copper tantalum selenide (Cu3TaSe4) (space group #215) | PET-OMAD-S (machine-learned potential) | average volume per atom: 21.9 Å³ per atom
tantalum sulfide (TaS2), free-standing 2D crystal | MACE-MPA-0 (machine-learned potential) | lowest zone-centre optic mode frequency (negative when imaginary): 170.3 cm⁻¹
potassium lithium fluoride (KLi2F3) (space group #71), at 4.5 GPa | PBE+D3(BJ) | electron effective mass: 0.67 m0
BN (space group #194) | LDA | electron effective mass: 0.49 m0
baddeleyite (ZrO2), -1.5% biaxial strain in the (001) plane | vdW-DF-cx | calculated min. direct gap: 3.642 eV; vs measured: unstrained ZrO2 (monoclinic, P21/c): smallest direct gap 5.3 eV (electron energy loss spectroscopy)
Sn2HfGeO8 (space group #6), on the lattice of HfTi2GeO8 | PBEsol | modulus of rigidity (Hill average): 13.53 GPa | Young's modulus E in the Hill approximation: 32.84 GPa | isotropic Poisson ratio (VRH): 0.214 | aggregate compressional wave velocity VP: 2.737 km/s | transverse acoustic velocity vT in polycrystalline form: 1.652 km/s
Cu3PS4 (space group #7) | PBEsol | density of electronic states g(E) within roughly 0.4 eV on either side of the Fermi level: 0.475 states/eV per atom | E − E(Pmn21 ordering): 134.8 meV atom⁻¹
Mg3Y2As4 (space group P-43m), +1.5% biaxial strain in the (001) plane, other dimensions held | PBE | lowest zone-centre optic mode frequency (negative when imaginary): 74.65 cm⁻¹ | average ε∞: 8.178 | n∞ (orientational average): 2.860
4H-GaSe, +1% uniaxial strain along [11-20], other dimensions held | r2SCAN | electron effective mass: 0.14 m0; vs measured: unstrained GaSe (phase not stated): electron mass 0.3 m_e (along c, direct-gap conduction band minimum)
sodium chromium selenide (NaCrSe2) (space group #12) | PBE (remark: not the ground state) | a-axis lattice constant: 6.458 Å | b-axis lattice constant: 3.773 Å | unit cell dimension c: 7.246 Å | ρ_calc: 4.599 g/cm^3 | mean nearest-neighbor separation: 2.675 Å | conventional unit-cell parameter β: 107.7 °
lead tin telluride (PbSnTe2) (space group #25) | CHGNet 0.3.0 (machine-learned potential) | average volume per atom: 34.6 Å³ per atom
Mn2CrO4 (space group C2/c) | PBEsol | highest spin magnetic moment among all atomic sites: 4.103 Bohr magnetons
ordered Ga0.5Al0.5As0.5Sb0.5 (space group #160), -0.8% biaxial strain in the (0001) plane | PBE | average volume per atom: 26.3 Å³ per atom
TaNbMo4P6 (space group Cm) | r2SCAN (remark: doubtful: the average over energy may be far from the value at the Fermi level itself, and can even change the other way) | density of electronic states g(E) within roughly 0.4 eV on either side of the Fermi level: 0.426 states/eV per atom
ordered Ge0.25Si0.75O2 (space group #5), +1.6% uniaxial strain along [010] | MACE-MPA-0 (machine-learned potential) | energy relative to the unstrained structure: 0.616 meV atom⁻¹ | axial stress under uniaxial loading (tensile positive): 0.793 GPa
lutetium gallium aluminum oxide (LuGa2AlO6) (space group #146), R3 order with 46% unlike pairs | SevenNet-l3i5 (machine-learned potential) | average volume per atom: 10.4 Å³ per atom